Q: What does Boltzmann equation in PET-MAD, on a structure that the potential relaxed and DFT didn't give for CuO5RhZn3 [P3m1] (temperature: 300)?
A: The average lattice thermal conductivity at 300 K from the Boltzmann transport equation with a machine-learned potential is 25.58 W m⁻¹ K⁻¹, the MLIP-BTE average κ_lat at 300 K with no isotope scattering is 27.97 W m⁻¹ K⁻¹, the average phonon linewidth-to-frequency ratio at 300 K from the Boltzmann transport equation with a machine-learned interatomic potential is 0.5 %, the four-phonon scattering fraction for heat-carrying phonons at 300 K (BTE, MLIP) is 9 % and the κ-weighted median phonon MFP (MLIP, BTE, 300 K) is 72.6 nm.

Q: What does r2SCAN meta-GGA give for Hg2Mg [P6222]?
A: The magnetic moment is 0.00 μ_B/atom.

Q: What does r²SCAN+rVV10 give for BiISe [P2/m]?
A: The E_f is -0.43 eV per atom.
Experiment gives BiISe (Pnma) a formation enthalpy of -102.7 kJ/mol, or -0.3548 eV/atom (powder, 298 K, EMF of concentration cells).

Task: estimate the r²SCAN+U result for Li2O3V [C2/m].
Answer: maximum atomic magnetic moment μ_max 0.78 μ_B, saturation magnetisation μ_0M_s 0.00 T and E(lowest non-FM order) − E(FM) -9 meV per magnetic atom